DFT results

Compound & Symmetry & System & Theory & Remark & Theoretical E_gap [eV] & lab value \\
\hline
Pb₂TeSe & Pmmm, no. 47 & - & HISS & - & 0.81 & PbSe0.5Te0.5 (alloy, Fm-3m): band gap 0.3 eV (300 K, optical gap) \\
Rh₂FeGe & - & (100) thin film, thickness ≈ 8 Å, indices referred to the ordered cell, Co substituted for the outermost Fe & HSE06 & - & 0.00 & - \\
Rh₃MnSc₂ & Cmmm, no. 65 & (100) surface plane, d_slab = 4.4 Å & HSEsol & - & 0.00 & - \\
ZnSnTe₂ & P6₃mc, no. 186 & - & HISS & - & 0.65 & - \\
BiIrTh & F-43m, no. 216 & (110) surface plane, d_slab = 4.8 Å & HISS & - & 0.82 & - \\
SnGaMg₄ & - & (101) thin film, t_film ≈ 11 Å, surface ∥ parent {111}_cubic, outermost Mg → Cd & HSE06 & - & 0.00 & - \\
CuNiNb₆ & I4/mmm, no. 139 & - & HSE06 & - & 0.00 & - \\
Ti2MoCu & P4/mmm & (110) surface, 6.7 Å film & r2SCAN+SOC & - & 0.00 & - \\
IrY₃O & Cmcm, no. 63 & (100) surface plane, d_slab = 7.3 Å & GAM & - & 0.00 & - \\
Hf₅YN₆ & C2/m, no. 12 & (010) surface plane, d_slab = 9.6 Å & HSE06 & - & 0.00 & - \\
LaRhNiSnSb & P4/nmm & (100) surface, 8.8 Å film & HSE06 & - & 0.00 & - \\
romarchite (SnO) & - & - & r2SCAN+D3(BJ) & doubtful: the gap is so narrow that the bands may be crossed or inverted & 0.05 & band gap 0.7 eV \\